- Cs2O (Pn-3m): r²SCAN+rVV10 volume 43.0 A^3/atom [expt.: Cs2O (R-3m): volume = 33.10 Å³/atom (diffraction)]
- LiCuAl₇O₁₄H₅ (R3m): r2SCAN meta-GGA mass density 3.62 g/cm^3, decomposition energy ΔE_d (compound minus competing phases) 25 meV per atom, cohesive energy of the solid 5.44 eV/atom
- FeZn(110) surface (P4/mmm): r2SCAN meta-GGA E_surf 1.85 J m-2
- LuCuZnTe₃ (R3m): r²SCAN+rVV10 magnetic moment 0.00 μB/atom
- Cs7TlNi8Cr12O48 (R3): r²SCAN+U mass density 4.43 g/cm^3, decomposition energy ΔE_d (compound minus competing phases) -10 meV per atom
- Ag₄NiMnAl₂O₈ (P2/m), temperature: 300: Boltzmann equation in r²SCAN+U (remark: without scattering by spins) κ_l,avg at room temperature from r²SCAN+U 25.9 W/m-K, lattice thermal conductivity along the least conductive direction at room temperature (BTE, r2SCAN+U) 21.28 W/m-K, ratio of maximum to minimum directional lattice thermal conductivity at room temperature from the Boltzmann transport equation with r2SCAN+U 1.39
- Pb₃SeS₂ (P-3m1), temperature: 300: Boltzmann equation in PET-MAD, on a structure that the potential relaxed and DFT didn't average phonon linewidth-to-frequency ratio at room temperature from the Boltzmann transport equation with a machine-learned interatomic potential 12.48 %
- BaCu₁₄O₈ (F222): r²SCAN+U magnetic moment 0.00 μB/atom
- LuYPt₆(110) surface (Fm-3m): r2SCAN meta-GGA work function Φ 4.31 eV
- Co₂Ni₅Pd (P4/mmm): r2SCAN meta-GGA largest site-resolved magnetic moment 2.08 μB, saturation magnetisation μ_0M_s 1.04 T, abs(P(E_F)) 66 %, magnetic energy difference ΔE = E_other − E_FM (lowest-energy other order) 60 meV per magnetic atom
- TiO₂ (titanium dioxide) (C2/m): r2SCAN meta-GGA G 51 GPa, modulus of elasticity 136 GPa [expt.: TiO2 (phase not stated): shear modulus = 113 GPa (polycrystal, 298 K); TiO2 (rutile, P42/mnm): Young's modulus = 283 GPa (ceramic)]
- MgTi₂N₃ (Immm): r2SCAN meta-GGA bandwidth of hyperbolic dispersion 0.01 eV, C* 7, lightness in CIE L*a*b* colour space 53, CIELAB a* 0.00, b* color value (+ yellow, − blue) -7, minimum ħω_p over polarizations 3.64 eV